Q: What does DFT (PBE) give for orthorhombic SiC (space group Imm2) (-4.5% biaxial strain in the (001) plane)?
A: The volume per atom is 10.3 Å3/atom.
In the lab, unstrained SiC (R3m) shows a volume of 10.35 Å³/atom (diffraction).